Task: estimate the r²SCAN result for In2Au4SbBi (space group F222).
Answer: calculated band gap 0.00 eV

Q: What does DD-RSH-CAM give for TiCl2 (space group Fmm2) (+0.5% biaxial strain in the (010) plane)?
A: The calculated band gap is 1.27 eV.

Task: estimate the DD-r2SCANH result for C4H9PO4Se (space group Pc).
Answer: calculated band gap 6.94 eV

Task: estimate the TPSS result for Hf2PdSb3 (space group P-4m2).
Answer: calculated band gap 0.00 eV

Task: estimate the vdW-DF2 result for Mg1 Pb3 Sn1 Te5 (space group R3m) (-2% [11-20] uniaxial strain).
Answer: calculated band gap 0.47 eV

Q: What does r2SCAN0 give for Al6 Ga1 In1 Sb8 (space group Cm)?
A: The calculated band gap is 2.05 eV.

Q: What does r²SCAN give for Cu2 Se4 Tl2 Zr1 (space group C2/m) (+0.5% equibiaxial strain in (001))?
A: The calculated band gap is 0.29 eV.

In experiments on Bi7 F11 O5 (C2), the band gap is 4.05 eV (UV-vis diffuse reflectance).
Q: What does HSE give for Bi7 F11 O5 (space group C2)?
A: The calculated band gap is 5.25 eV.

Q: What does SCAN0 give for Ag2 S2 Sn1 Te1 (space group Cmc2_1)?
A: The calculated band gap is 2.00 eV.

Q: What does HSE give for Ag1 Ge2 Ti1 (space group P4/nmm)?
A: The calculated band gap is 0.00 eV.

Task: estimate the HSE result for Ag2 Al6 Co1 Ru1 (space group P3m1) (-1.2% equibiaxial strain in (10-10)).
Answer: calculated band gap 0.00 eV

Q: What does HSE give for Ga2 Mn5 Si1 (space group I4/mmm)?
A: The calculated band gap is 0.00 eV.

Task: estimate the DD-RSH-CAM result for C2H2N4O12 (space group P2_1/c) (-1.2% equibiaxial strain in (010)).
Answer: calculated band gap 9.34 eV

Q: What does r²SCAN give for Nb1 Si4 Ti1 Zr2 (space group Pm)?
A: The calculated band gap is 0.00 eV.

Q: What does HSE give for Fe4CoNi15 (space group P4/mmm) (-1% uniaxial strain along [110])?
A: The calculated band gap is 0.00 eV.

Q: What does HSE give for In1 Mg1 Rb1 Te2 (space group Cmme) (at the lattice parameters of RbMgAuTe2)?
A: The calculated band gap is 0.00 eV.